Simulation summary

compound & symmetry & system & functional & volume [Å³ per atom] & experiment \\
\hline
tetragonal BaSrCa2Se8 & No. 89 & - & HSE06 & 27.0 & - \\
Pd2Ge2TeSe & P21 & - & PBEsol & 19.5 & - \\
trigonal BaLaO6I & No. 149 & - & SevenNet-0 (machine-learned potential) & 18.3 & - \\
ZnSe & P42/mnm & - & PBEsol+D3(BJ) & 22.8 & ZnSe (F-43m): volume = 22.55 Å³/atom (diffraction) \\
monoclinic La3Hg2Sn4 & No. 12 & - & optB88-vdW & 29.8 & - \\
tetragonal TiNi2Ga & No. 123 & biaxial ε_∥ = +0.8%, (001) plane & PBEsol & 12.7 & unstrained TiNi2Ga (Fm-3m): volume = 12.71 Å³/atom (diffraction) \\
TaNb2Ni2Al7 & Cm & - & SevenNet-0 (machine-learned potential) & 15.3 & - \\
rhombohedral Al3NO7 & No. 160 & - & r2SCAN & 10.2 & - \\
B19 WIr & - & +2.4% axial strain in the [001] direction & PET-OMAD-S (machine-learned potential) & 14.9 & unstrained WIr (Pmma): volume = 14.78 Å³/atom (diffraction) \\
monoclinic NaTlIn2ICl3 & No. 6 & - & PBEsol & 29.5 & - \\
orthorhombic Ga2CrTeO8 & No. 65 & biaxial ε_∥ = -1.2%, (001) plane & SevenNet-0 (machine-learned potential) & 10.6 & - \\
monoclinic Ga2SiSe & No. 8 & - & r2SCAN-L & 23.4 & - \\
Nb3Co3Ge2Si & P-62m & - & PET-OMat-S (machine-learned potential) & 14.1 & - \\
trigonal MgLaNi2Ga2 & No. 164 & biaxial ε_∥ = +1.6%, (0001) plane & vdW-DF3-opt2 & 18.1 & - \\
orthorhombic cobalt digermanide (CoGe2) & No. 64 & -1% axial strain in the [100] direction & CHGNet 0.3.0 (machine-learned potential) & 14.7 & - \\
tetragonal CaHfN2 & No. 141 & - & PET-MAD-S 1.6 (machine-learned potential) & 12.8 & - \\